RbInSn2Te6 (P1); r2SCAN+rVV10; V/N 38.8 Å^3/atom
cesium gold oxide CsAuO (No. 139); r2SCAN; V/N 27.0 Å^3/atom; vs measured: volume = 26.54 Å³/atom (diffraction)
MnNi2N (Pbcm); r2SCAN+rVV10; V/N 10.0 Å^3/atom
titanium iron antimonide Ti₂Fe₃Sb₂ (No. 160); r2SCAN+rVV10; V/N 14.6 Å^3/atom
cesium silver copper bromide Cs₂AgCuBr₆ (No. 139); HSEsol; V/N 31.1 Å^3/atom
Gd4Bi3 (I-43d); r2SCAN+rVV10; V/N 30.0 Å^3/atom
europium nickel antimonide EuNi₂Sb₂ (No. 139); r2SCAN; V/N 20.5 Å^3/atom
KAgS (P4/nmm); r2SCAN+rVV10; V/N 23.0 Å^3/atom
YCdSn (P63/mmc); r2SCAN; V/N 25.7 Å^3/atom
intermetallic MgAg₃Al₂ (No. 71); r2SCAN; V/N 16.6 Å^3/atom
TmMg₂ Laves phase; PBE; V/N 25.3 Å^3/atom
potassium sodium tungsten oxide KNaWO₄ (No. 82); HSE06; V/N 19.5 Å^3/atom
NaBeSb (P4/nmm); HSE06; V/N 21.2 Å^3/atom; vs measured: NaBeSb (P63/mmc): volume = 23.10 Å³/atom (diffraction)
molybdenum rhenium oxide Mo₂ReO₈ (No. 12); r2SCAN+rVV10; V/N 13.5 Å^3/atom
thallium zinc chloride TlZnCl₄ (No. 1); rev-vdW-DF2; V/N 26.3 Å^3/atom
ZnVSiO₄ (No. 63); r2SCAN+U; V/N 10.7 Å^3/atom
NiCr2O4 (Fd-3m); PBE; V/N 10.3 Å^3/atom; vs measured: volume = 10.24 Å³/atom (302 K, diffraction)
lutetium scandium cobalt boride LuScCo₆B₄ (No. 191), spin-unpolarized; r2SCAN; V/N 10.2 Å^3/atom
intermetallic PtAuSn₅Bi₂ (No. 160); r2SCAN; V/N 27.2 Å^3/atom
intermetallic Hf₅Ga₄Pb (No. 83); r2SCAN; V/N 19.3 Å^3/atom
Co2MnSi (Pm-3m); PBE; V/N 11.2 Å^3/atom; vs measured: Co2MnSi (Fm-3m): volume = 11.09 Å³/atom (diffraction)
CoSb₂O₃Br₂ (No. 2); r2SCAN+U+rVV10; V/N 20.3 Å^3/atom
Lu2InAl2 (P4/mbm); r2SCAN; V/N 22.1 Å^3/atom
Lu12Ni2Pb3 (I4/mmm); r2SCAN; V/N 25.8 Å^3/atom
Mn2Co2IrSb (P-3m1); r2SCAN; V/N 13.7 Å^3/atom
BaMn(CO₃)₂ (No. 148); r2SCAN+U; V/N 13.0 Å^3/atom
sodium cobalt sulfide NaCoS₂ (No. 2); r2SCAN; V/N 20.5 Å^3/atom
LiOsWO6 (R3); r2SCAN+rVV10; V/N 10.9 Å^3/atom
intermetallic YbPdGa₂ (No. 63); r2SCAN; V/N 18.3 Å^3/atom
sodium strontium tantalum oxide Na₂SrTa₂O₇ (No. 139); r2SCAN+rVV10; V/N 13.0 Å^3/atom
C28P10OCl6 (P1), no spin; r2SCAN+rVV10; V/N 15.1 Å^3/atom
NaV3O8 (P2/c); r2SCAN+U; V/N 10.9 Å^3/atom; vs measured: NaV3O8 (P21/m): volume = 14.65 Å³/atom (diffraction)